Simulation summary

| Formula | Space group | Theory | Estimated Ce³⁺ Stokes shift [eV] | Estimated bandwidth of each component of the Ce³⁺ emission doublet at room temperature [meV] |
|---|---|---|---|---|
| strontium scandium oxide Sr3Sc4O9 | No. 146 | an estimate of Ce³⁺'s light (PBEsol ΔSCF and a learned potential's force constants) | 0.42 | 268 |